DFT results

compound	space group	system	functional	remark	volume per atom [A^3/atom]	expt.
orthorhombic AgLi2F3	Immm	pressure: 4.5 GPa	DFT (PBEsol)	-	10.2	-
Ru3Ni	Pmmm	-	PET-OMat-S (machine-learned potential)	-	13.1	-
AlBNAs	R3m	-1.5% biaxial strain in the (10-10) plane	DFT (PBEsol)	-	12.1	-
Hf2PbSi	Pmn21	-	DFT (PBE)	-	21.1	-
wurtzite cadmium telluride	-	-	MACE-MPA-0 (machine-learned potential)	-	36.9	CdTe (F-43m): volume = 34.01 Å³/atom (diffraction)
tetragonal ordered AgCl0.5Br0.5	P4/nmm	-	GFN1-xTB (tight binding)	-	23.5	-
monoclinic NbS2Cl2	C2/m	uniaxial [100] strain of -2.4%	PBE+D3(BJ)	-	20.7	unstrained NbS2Cl2 (C2/m): volume = 21.90 Å³/atom (diffraction)
cubic Ce3Tl	Pm-3m	+1% equibiaxial strain in (001)	DFT (r2SCAN)	doubtful	29.6	-